orthorhombic MgO2 (space group Cmcm) / r2SCAN / theoretical smallest direct gap: 3.072 eV; vs expt.: MgO2 (Pa-3): optical gap = 4.41 eV (nanostructure, UV-Vis absorption)
monoclinic HfZrS2Se2 (space group Cm) / MN12-SX / theoretical smallest direct gap: 1.532 eV
monoclinic AlB3PAs3 (space group Pm) / HSE06 / theoretical smallest direct gap: 0.868 eV
monoclinic ScInAl2N4 (space group P2/m) / HSE06 / theoretical smallest direct gap: 3.175 eV
trigonal Mg2Al2Se3Te2 (space group P-3m1) / HSE06+D3 / theoretical smallest direct gap: 3.032 eV
monoclinic InOF (space group P2_1/c) / HSE06 (remark: doubtful) / theoretical smallest direct gap: 2.782 eV
orthorhombic Hg2MgTe3 (space group Imm2) / B1WC / theoretical smallest direct gap: 0.912 eV
BaV2As2O11 (space group R-3m), on the lattice of BaTa2As2O11 / PBEsol / theoretical smallest direct gap: 0.409 eV
trigonal Ca2GeS3 (space group P-3m1), on the lattice of Ca2SnS3 / HSE06 / theoretical smallest direct gap: 2.608 eV
monoclinic Bi2ScO4F (space group C2/m) / HSE06 / theoretical smallest direct gap: 4.006 eV
rhombohedral LiNbTeO6 (space group R3) / PBEsol / theoretical smallest direct gap: 2.608 eV
3R-MoSSe (space group R3m), +1.5% biaxial strain in the (0001) plane / HSE06+D3(BJ) / theoretical smallest direct gap: 1.852 eV